We ran DFT (r2SCAN) on covellite CuS and found that its net spin moment is 0.0 μB/atom.
When Mn4F11 (P1) is calculated with r2SCAN+U+rVV10, the net spin moment is 1.1 μB/atom.
We ran DFT-PBE on BePtIrLaSi (P4/nmm) and found that its density is 10.86 g cm⁻³, its energy of cohesion is 6.02 eV atom⁻¹ and its Fermi-level density of states is 0.66 per eV per atom.
When Pt7Mn (Fm-3m) is calculated with DFT (r2SCAN), the density is 19.41 g cm⁻³, the E_compound − E_competing phases is -2 meV/atom, the energy of cohesion is 5.65 eV atom⁻¹ and the Fermi-level density of states is 1.15 per eV per atom.
When CoS (Cccm) is calculated with DFT (r2SCAN), the formation energy is -0.2 eV atom⁻¹. In experiments on CoS (P63/mmc), the formation enthalpy is -80.8 kJ/mol (298 K).
When Ti3NiS6 (P-31c) is calculated with DFT (r2SCAN), the formation energy is -1.4 eV atom⁻¹.
We ran PET-MAD, by classical dynamics at 300 K on Al3Nb5B (P6_3/mcm) (temperature: 2400) and found that its linear CTE at 300 K (MD, universal potential) is 8.8 ppm/K.
When ScLaOSe2 (C2/m) is calculated with r2SCAN+rVV10, the density is 5.74 g cm⁻³, the E_compound − E_competing phases is 55 meV/atom and the energy of cohesion is 6.11 eV atom⁻¹.
When CoRbO2 (Cmce) is calculated with hybrid DFT (HSE06), the theoretical E_gap is 1.3 eV.
We ran r2SCAN+U on VCa4O5 (R-3m) and found that its largest atomic magnetic moment is 2.25 μB and its E(lowest non-FM order) − E(FM) is -81 meV per magnetic atom.
When monoclinic MoMnSr2O6 is calculated with r2SCAN+U+rVV10, the mean atomic volume is 13 Å³ per atom. In experiments on it, the volume is 12.81 Å³/atom (diffraction).
We ran DFT (r2SCAN) on Heusler InNi2Mg and found that its elastic shear modulus is 44 GPa and its E-modulus is 117 GPa.
When Mo2LiBO8 (P2) is calculated with DFT (r2SCAN), the mean atomic volume is 12 Å³ per atom.
We ran hybrid DFT (HSE06) on double perovskite WMgSr2O6 (I4/m) and found that its net spin moment is 0.0 μB/atom.
We ran r2SCANh on LuO2H (R-3m) and found that its mean atomic volume is 11 Å³ per atom.
We ran DFT-PBE on Ta4B2N3 (P-6m2) and found that its net spin moment is 0.0 μB/atom.
When K2CrBr4 (Cmce) is calculated with r2SCAN+rVV10 fit to orders, Monte Carlo, the Curie temperature from energy mapping is 287 K.
When YWO4Cl (C2/m) is calculated with hybrid DFT (HSE06), the theoretical direct gap E_g^dir is 4.90 eV.
When UZrTe8 (P4/mcc) is calculated with DFT (r2SCAN), the formation energy is -0.6 eV atom⁻¹.
When Ca9Li (R-3m) is calculated with DFT (r2SCAN), the net spin moment is 0.0 μB/atom.
When HfK2Se3 (Cmcm) is calculated with DFT-PBE, the mean atomic volume is 33 Å³ per atom.
When antiperovskite Mn3PtN (Pm-3m) is calculated with DFT-PBE, the mean atomic volume is 12 Å³ per atom. Experimentally, Mn3PtN (Pm-3m) has a volume of 12.53 Å³/atom (diffraction).
We ran r2SCAN+rVV10 on Pb2Cs2O3 (I2_13) and found that its net spin moment is 0.0 μB/atom.
We ran DFT (r2SCAN) on CoLiN (Pnma) and found that its formation energy is -0.3 eV atom⁻¹.
When NiCaGe (Pnma) (spin-paired calculation) is calculated with DFT (r2SCAN), the mean atomic volume is 18 Å³ per atom.
When ThCo4Sn (F-43m) is calculated with DFT (r2SCAN), the formation energy is 0.0 eV atom⁻¹.
When CdLi2Ge (R-3m) is calculated with DFT (r2SCAN), the bulk modulus B_0 is 47 GPa.
We ran DFT (r2SCAN) on CoB2O4 (I-4) and found that its largest atomic magnetic moment is 2.49 μB, its μ_0M_s is 0.00 T and its E(lowest non-FM order) − E(FM) is -6 meV per magnetic atom.
When W2TaLuB8 (P6/mmm) is calculated with DFT (r2SCAN), the elastic shear modulus is 197 GPa and the E-modulus is 479 GPa.
We ran DFT-PBE on CuRbO (Cmcm) and found that its formation energy is -1.0 eV atom⁻¹.
We ran DFT (r2SCAN) on LiCl·6H2O (C2) and found that its formation energy is -1.1 eV atom⁻¹.
When Co2O2(SO4)·3H2O (Cc) is calculated with r2SCAN+rVV10, the density is 3.40 g cm⁻³ and the energy of cohesion is 4.13 eV atom⁻¹.